According to DFT (PBE), Ta2NbGe6 (tantalum niobium germanide) (space group C222) has a lattice constant a of 5.000 Å, a lattice constant b of 8.659 Å, a lattice constant c of 6.813 Å, a density of 10.03 g/cm³ and a mean distance to the nearest neighbour of 2.684 Å.

At the MACE-MPA-0 (machine-learned potential) level, Sr2TiNbO6 (strontium titanium niobium oxide) (space group P4/mmm) (biaxially strained by +3% in the (001) plane) shows a volume of 13.5 Å³ per atom.

According to DFT (PBE), C2Sr-II (space group C2/c) (remark: without LO-TO splitting) has a top optical phonon of 1866 cm⁻¹. Experimentally, C2Sr (I4/mmm) has a highest zone-centre phonon of 1847 cm⁻¹ (powder, Raman).

At the DFT (PBEsol) level, CdMg6Se3Te4 (space group R3m) shows a mean electron mass of 0.17 electron masses.

According to HSE06@PBE, zincblende Si0.5Ge0.5 (pressure: 4 GPa) has a theoretical smallest direct gap of 3.278 eV.

At the HSE06+D3(BJ) level, ordered Ge0.5Si0.5O2 (space group C2221) (biaxially strained by -1% in the (010) plane) shows a theoretical band gap of 6.31 eV.

According to DFT (PBEsol), baddeleyite O2Ti (pressure: 7.5 GPa) has a volume of 9.2 Å³ per atom. When O2Ti (P21/c) at ambient pressure is measured, the volume is 8.68 Å³/atom (diffraction).

At the DFT (r2SCAN) level, Ruddlesden-Popper O4Sr2Zr (remark: doubtful) shows a mean electron mass of 0.54 electron masses.